DFT results

PBEsol run on trigonal NaIrSe2 [P-3m1, No. 164] finished: formation energy = -0.60 eV per atom
PBEsol run on Ba2SbAsO7 [Imma] finished: volume = 13.8 Å³ per atom
LDA run on rhombohedral NbV2S3 [R32, No. 155] finished: formation energy = -1.17 eV per atom
r²SCAN run on ThCr2Si2-type SrCo2Si2 [I4/mmm] finished: resistivity from phonons at 300 K (in the basal plane) = 17.85 μΩ cm, resistivity from phonons at 300 K (along c) = 11.99 μΩ cm, electron-phonon coupling constant λ = 0.179, electrons' mean free path at 300 K = 13.70 nm
PET-OMat-S (machine-learned potential) run on BaScCu2Ge2 [P-3m1] finished: lowest optical phonon at the zone centre (negative if imaginary) = 71.54 cm⁻¹
PET-OMAD-S (machine-learned potential) run on monoclinic Sr2N2Cl [C2/c, No. 15] finished: shear modulus (Hill average) = 25.96 GPa, Young's modulus (Hill average) = 65.43 GPa, Poisson's ratio (Hill average) = 0.260, longitudinal speed of sound in a polycrystal = 4.414 km/s, transverse speed of sound in a polycrystal = 2.512 km/s, elastic Debye temperature = 310.1 K
HSE06 run on trigonal In2Al4Sb3As3 [P3m1, No. 156] finished: volume = 27.7 Å³ per atom
PET-OMAD-S (machine-learned potential) run on orthorhombic CaAuSb [Amm2, No. 38] finished: volume = 24.9 Å³ per atom [experiment: CaAuSb (P63/mmc): volume 23.85 Å³/atom (diffraction)]
r²SCAN run on AuPt2 [P-3m1] finished: density of states within about 0.2 eV of the Fermi level = 1.126 states/eV per atom, mean Fermi velocity = 4.319 10⁵ m/s, shear modulus (Hill average) = 44.72 GPa, Young's modulus (Hill average) = 126.0 GPa, elastic constant C11 = 331.8 GPa, elastic constant C12 = 194.0 GPa
PBEsol run on rhombohedral CdSc2O [R3m, No. 160] finished: density = 5.590 g/cm³, mean distance to the nearest neighbour = 2.414 Å, lattice constant a = 3.196 Å, lattice constant c = 22.00 Å, mean distance from the Cd site to its 12 nearest neighbours = 3.139 Å
PBEsol run on LaZnSbN [R3m], on the lattice of LaZnAsN finished: density of states within about 0.2 eV of the Fermi level = 0.666 states/eV per atom, mean Fermi velocity = 3.307 10⁵ m/s, Drude plasma energy (mean over directions) = 3.754 eV, Drude plasma energy (in the basal plane) = 4.215 eV, Drude plasma energy (along c) = 2.596 eV, resistivity times mean free path, ρλ (mean over directions) = 16.51 10⁻¹⁶ Ω m²
PBEsol run on orthorhombic RuGa2 [Fddd, No. 70], external pressure of 4.5 GPa (remark: without LO-TO splitting) finished: highest zone-center phonon frequency = 310 cm⁻¹
optB88-vdW run on Mn3Pd [Pm-3m] (remark: doubtful: it includes the strain energy of another functional's geometry) finished: formation energy = 0.19 eV per atom
r²SCAN run on tetragonal CaCo2GeP [I4mm, No. 107] finished: theoretical band gap = 0.00 eV
OFR2 run on tetragonal Hf4CN [I-4m2, No. 119] (remark: doubtful: it includes the strain energy of another functional's geometry) finished: formation energy = -1.07 eV per atom
PBEsol run on tetragonal AgCuCdGeSe4 [I-4, No. 82] finished: bulk modulus = 61 GPa
MACE-MPA-0+D3(BJ) (machine-learned potential) run on K3RbGe2As4 [Cm], -2% uniaxial strain along [100] finished: energy relative to the unstrained cell = 1.271 meV/atom, uniaxial stress, positive in tension = -0.657 GPa
r²SCAN run on beta-lead dioxide [P42/mnm, No. 136] finished: volume = 14.1 Å³ per atom [experiment: volume 13.88 Å³/atom (diffraction)]
PBEsol run on cubic LiScIrSb [F-43m, No. 216] finished: elastic constant C44 = 96.29 GPa, Poisson's ratio (Hill average) = 0.279, longitudinal speed of sound in a polycrystal = 4.882 km/s, transverse speed of sound in a polycrystal = 2.703 km/s, elastic Debye temperature = 354.4 K
SCAN+rVV10 run on rutile tantalum dioxide [P42/mnm, No. 136] finished: theoretical band gap = 0.00 eV [experiment: TaO2 (P42/mnm): band gap 0.3 eV (film, spectroscopic ellipsometry)]
revM06 run on monoclinic KNa2POS3 [Cm, No. 8], (001) in-plane biaxial strain of +4.5%, no out-of-plane cell relaxation finished: theoretical smallest direct gap = 5.934 eV
PBEsol run on cubic Ca4Au [Pm-3m, No. 221] finished: density of states within about 0.2 eV of the Fermi level = 1.033 states/eV per atom
HSE06 run on tetragonal CaMgAu2Si [I-4m2, No. 119], constrained to the CaMgAu2Al lattice finished: density of states within about 0.2 eV of the Fermi level = 0.445 states/eV per atom
MACE-MPA-0 (machine-learned potential) run on BaLaTi2O6 [P4/mmm] finished: elastic constant C44 = 87.73 GPa, Poisson's ratio (Hill average) = 0.284, longitudinal speed of sound in a polycrystal = 6.976 km/s, transverse speed of sound in a polycrystal = 3.831 km/s, elastic Debye temperature = 544.0 K